Calculated properties

Crystal	Symmetry	System	Method	Remark	Result	observed
2H delafossite AuAlO2	-	-	MACE-MPA-0 (machine-learned potential)	-	lowest optical phonon at the zone centre (negative if imaginary) 57.95 cm⁻¹	-
CrAu4	C2/m	+4.5% biaxial strain in the (001) plane, other dimensions held	HISS	-	calculated band gap 0.00 eV	-
SrPtSi3	I4mm	at 5 GPa	hybrid DFT (HSE06)	-	calculated band gap 0.00 eV	-
rhombohedral ordered Si0.25Ge0.75	R3m, #160	biaxially strained by +3% in the (0001) plane	DFT (r2SCAN)	-	energy relative to the unstrained cell 22.28 meV/atom; mean in-plane stress, positive in tension 5.079 GPa	-
trigonal RbCdLaF6	P312, #149	-	DFT (r2SCAN)	-	volume 21.1 Å³/atom	-
NaCl-type ScP	-	-	PET-OMat-S (machine-learned potential)	-	highest zone-centre vibration of the computed cell 309.8 cm⁻¹	-
tetragonal Ba2AgCuS4	P4/mmm, #123	-	r2SCAN+rVV10	doubtful: it includes the strain energy of another functional's geometry	formation energy -1.30 eV/atom	-
monoclinic YTl2BiS4	P2/m, #10	-	DFT (PBEsol)	-	bulk modulus 50 GPa	-
cubic Ti6InPb	Pm-3, #200	-	DFT-LDA	-	density of states within about 0.2 eV of the Fermi level 1.528 states/eV per atom	-
tetragonal MgLa2SiO6	I4/m, #87	-	DFT (PBEsol)	-	volume 10.9 Å³/atom	-
rhombohedral SiSTe	R-3m, #166	biaxially strained by +1.5% in the (0001) plane	rVV10	without LO-TO splitting	highest zone-center phonon frequency 384 cm-1	-
orthorhombic TaMoAu	Cmmm, #65	-	PET-OMat-S (machine-learned potential)	-	elastic Debye temperature 254.9 K	-
2H-WSe2	-	-3% [11-20] uniaxial strain	HSE06+D3(BJ)	-	calculated smallest direct gap 2.120 eV	WSe2 (P63/mmc): smallest direct gap 1.69 eV (as the energy of the A exciton, extrapolated to 0 K, by reflectance contrast spectroscopy, on a flake 20 nm thick)
monoclinic Pb2CdS2Se	Cm, #8	biaxially strained by +1% in the (001) plane	DFT (PBEsol)	without LO-TO splitting	highest zone-center phonon frequency 251 cm-1	-
rhombohedral TiV2MoO6	R3, #146	biaxially strained by -1.2% in the (11-20) plane	DFT (r2SCAN)	doubtful: the cells may be in different spin or electronic states, so their differences needn't come from the stated change	mean distance to the nearest neighbour 1.961 Å; shortest distance from Ti to its first shell of neighbours 1.886 Å; longest distance from Ti to its first shell of neighbours 2.078 Å	-
monoclinic Mg2TaN3	C2/c, #15	-	hybrid DFT (HSE06)	-	calculated band gap 2.63 eV	-